r²SCAN shifted to the HSE06 gap predicts that BiCuO₂ (P6₃/mmc, #194) has a n⊥c (λ = 589 nm) of 2.59 and a refractive index nc at 589 nm of 2.36.
r²SCAN+U+rVV10 shifted to the HSE06 gap gives Cr₃O₈ (C2/m, #12) an index of refraction at 21° to the a-axis for a wavelength of 589 nm of 2.49, a n(589 nm) at 43° from c of 3.11 and an index of refraction at 37° to the b-axis for a wavelength of 589 nm of 3.20.
r²SCAN+U+rVV10 shifted to the HSE06 gap gives RbNa₂MnCl₆ (P1, #1) an index of refraction at 55° to the b-axis for a wavelength of 589 nm of 1.61, an index of refraction at 26° to the a-axis for a wavelength of 589 nm of 1.89 and a n(589 nm) at 48° from c of 1.90.
r²SCAN shifted to the HSE06 gap gives Ba3(UO2)2(As2O7)(AsO4)2 (C2/c) an index of refraction at 41° to the a-axis for a wavelength of 589 nm of 1.77, a nb(589 nm) of 1.79 and a n(589 nm) at 36° from c of 1.85.
r²SCAN+rVV10 shifted to the HSE06 gap gives GeOSe (C2, #5) a nb(589 nm) of 1.93, an index of refraction at 10° to the a-axis for a wavelength of 589 nm of 2.30 and a n(589 nm) at 18° from c of 2.49.
r²SCAN+rVV10 shifted to the HSE06 gap gives TcI₄ (P2/c, #13) a nb(589 nm) of 3.07, a n(589 nm) at 28° from c of 3.04 and an index of refraction at 46° to the a-axis for a wavelength of 589 nm of 3.98.
r²SCAN+rVV10 shifted to the HSE06 gap gives WMoSe4 (P-3m1) a n⊥c (λ = 589 nm) of 4.73 and a refractive index nc at 589 nm of 3.34.
r²SCAN+rVV10 shifted to the HSE06 gap gives C₄H₆Cl₄N₂Te (P1̄, #2) a n(589 nm) at 35° from c of 1.85, an index of refraction at 43° to the a-axis for a wavelength of 589 nm of 1.86 and an index of refraction at 41° to the b-axis for a wavelength of 589 nm of 1.97.
r²SCAN shifted to the HSE06 gap predicts that Li4Ho3SbSe8 (R-3m) has a n⊥c (λ = 589 nm) of 3.12 and a refractive index nc at 589 nm of 2.86.
r²SCAN+U shifted to the HSE06 gap predicts that AgCrF₄ (Cmmm, #65) has a refractive index at 589 nm for light polarized along a of 1.72, a nb(589 nm) of 1.59 and a refractive index nc at 589 nm of 1.65.
r²SCAN shifted to the HSE06 gap gives CdO (P4₂/mnm, #136) a n⊥c (λ = 589 nm) of 2.15 and a refractive index nc at 589 nm of 2.08. In the lab, CdO (Fm-3m) shows a refractive index of 2.49 (at 670.8 nm, 298 K) and a refractive index of 2.49 (at 671 nm, lithium light).
r²SCAN shifted to the HSE06 gap gives Bi₃InMo₂O₁₂ (C2/c, #15) a nb(589 nm) of 2.31, a n(589 nm) at 13° from c of 2.35 and an index of refraction at 28° to the a-axis for a wavelength of 589 nm of 2.38.